Simulation summary

We ran GGA-PBE on L12 PtAu3 and found that its volume is 17.5 Å³ per atom.
When cubic BaTiO3 ([110] axis strained uniaxially by -0.8%) is calculated with rigid-ion Morse (force field) (remark: without LO-TO splitting), the top optical phonon is 652 cm⁻¹. In the lab, unstrained BaTiO3 (P4mm) shows a highest zone-centre phonon of 515 cm⁻¹ (single crystal, Raman).
We ran GGA-PBEsol on Ag5In3Sb4 (space group Pmm2) (shear strain of +3.6% between the [001] and [010] directions) and found that its mean distance to the nearest neighbour is 2.929 Å, its shortest distance from Sb to its first shell of neighbours is 2.898 Å and its longest distance from Sb to its first shell of neighbours is 3.443 Å.
We ran SevenNet-l3i5 (machine-learned potential) on Ba2TiTaO6 (space group P4/mmm) (remark: without LO-TO splitting) and found that its top optical phonon is 552 cm⁻¹.
We ran MACE-MPA-0 (machine-learned potential) on TiMoRh3Co3 (space group P-4m2) and found that its bulk modulus is 233 GPa.
When Cd5ZnS5Se (space group P3m1) (at 1 GPa) is calculated with GGA-PBE, the lowest optical phonon at the zone centre (negative if imaginary) is 25.03 cm⁻¹.
When Ti3Zn (space group Pmm2) (+1.5% biaxial strain in the (001) plane, other dimensions held) is calculated with LDA (VWN), the density of states within about 0.2 eV of the Fermi level is 1.089 states/eV per atom and the mean Fermi velocity is 1.457 10⁵ m/s.
We ran LDA on HfWB2 (space group Amm2) and found that its density of states within about 0.2 eV of the Fermi level is 0.170 states/eV per atom and its mean Fermi velocity is 4.952 10⁵ m/s.
When Co3NiSi4 (space group R3) (+2% biaxial strain parallel to (11-20), zero out-of-plane strain) is calculated with LDA, the density of states within about 0.2 eV of the Fermi level is 0.400 states/eV per atom, the energy relative to the unstrained cell is 13.80 meV/atom and the mean in-plane stress, positive in tension is 10.03 GPa.
We ran GGA-PBE on ScBiTi2O6 (space group R3) and found that its energy of formation is -2.55 eV per atom.
When Pd2Ag (space group Cmcm) (8 GPa) is calculated with GGA-PBEsol, the lattice constant a is 3.913 Å, the lattice constant b is 11.67 Å, the lattice constant c is 3.825 Å, the density is 12.20 g/cm³, the mean distance to the nearest neighbour is 2.719 Å and the mean distance from the Ag site to its 12 nearest neighbours is 2.742 Å.
When IrCuAl2 (space group Cmme) ((010)-plane biaxial strain: -1.2%) is calculated with GGA-PBEsol, the longest distance from Ir to its first shell of neighbours is 3.109 Å and the strain normal to the (010) plane is 0.729 %.
When Sr2MgB2O6 (space group C2/m) ((010)-plane biaxial strain: +0.75%) is calculated with GGA-PBE, the volume is 11.8 Å³ per atom. Experimentally, unstrained Sr2MgB2O6 (C2/m) has a volume of 11.35 Å³/atom (113 K, diffraction).
When TaNbP2 (space group P-6m2) is calculated with PET-OMat-S (machine-learned potential) (remark: doubtful: it relaxed to a cell whose proportions differ from the given one's by over 8%), the bulk modulus is 177 GPa.
We ran GGA-PBEsol on Cd2ZnTe3 (space group Imm2) (-3% biaxial strain in the (010) plane) (remark: without LO-TO splitting) and found that its top optical phonon is 185 cm⁻¹.
We ran PBE0@PBE on GaP (uniaxial [110] strain of +2%, laterally clamped) and found that its computed band gap is 2.78 eV. In experiments on unstrained GaP (F-43m), the band gap is 2.26 eV (300 K).
We ran GGA-PBEsol on WAl4 (space group Cm) (+1% uniaxial strain along [001], other dimensions held) and found that its energy relative to the unstrained cell is 1.091 meV/atom and its uniaxial stress, positive in tension is 2.309 GPa.
We ran r²SCAN on ZnCdSSe (space group Pm) ([010] axis strained uniaxially by +2%) and found that its hole mass (harmonic mean over directions) is 0.348 m_e, its energy relative to the unstrained cell is 1.828 meV/atom and its uniaxial stress, positive in tension is 1.287 GPa.
We ran LDA on LiScF4 (space group R-3m) (on the lattice of LiGaF4) (remark: doubtful) and found that its mean electron mass is 6.78 electron masses.
When Hf2PtNiSn2 (space group R3m) ((0001)-plane biaxial strain: -0.75%) is calculated with GGA-PBEsol, the lattice constant a is 4.336 Å, the lattice constant c is 21.52 Å, the density is 12.06 g/cm³, the mean distance to the nearest neighbour is 2.627 Å, the shortest distance from Pt to its first shell of neighbours is 2.679 Å and the longest distance from Pt to its first shell of neighbours is 2.751 Å.
When Mg2CdZn5O8 (space group Cm) ((001)-plane biaxial strain: +0.5%) is calculated with LDA, the computed band gap is 0.99 eV.
We ran GGA-PBE on Rh2Co4Ni (space group Imm2) (-2.4% biaxial strain parallel to (100), zero out-of-plane strain) and found that its net moment is 1.08 μB per atom.
When SrHfO3 (space group Cmcm) is calculated with GGA-PBE, the density is 7.504 g/cm³, the mean distance to the nearest neighbour is 2.195 Å, the lattice constant a is 8.179 Å, the lattice constant b is 8.266 Å, the lattice constant c is 8.225 Å and the shortest distance from Hf to another atom is 2.085 Å. Experimentally, SrHfO3 (orthorhombic perovskite, Pnma) has a density of 7.6 g/cm³.
When Al2Ga3N5 (space group R3m) is calculated with HSE06+D4, the computed smallest direct gap is 3.615 eV. As measured, Al0.4Ga0.6N (alloy, wurtzite, P63mc) has a band gap of 4.22 eV (film, 295 K, optical transmission).